PbSn3Te3Se (Amm2)
functional: HSE06
cell volume per atom: 32 Å^3/atom

Ca2ZnNi2 (Immm), -0.8% biaxial strain in the (100) plane
functional: r2SCAN
cell volume per atom: 19 Å^3/atom

NiGaO3 (P63/mmc), -1% biaxial strain in the (11-20) plane
functional: r2SCAN
cell volume per atom: 10 Å^3/atom

Ag5Sn (R32)
functional: r2SCAN
cell volume per atom: 18 Å^3/atom

bismuth telluride (R-3c)
functional: PBEsol
cell volume per atom: 37 Å^3/atom
experimental value: Bi2Te3 (R-3m): volume 33.87 Å³/atom (diffraction)

Na6AgAuO2 (P-6m2)
functional: r2SCAN50
cell volume per atom: 24 Å^3/atom

Sc4SnB2Se (P-6m2)
functional: r2SCAN
cell volume per atom: 19 Å^3/atom

MoNiAs (P-62m)
functional: PBEsol
cell volume per atom: 13 Å^3/atom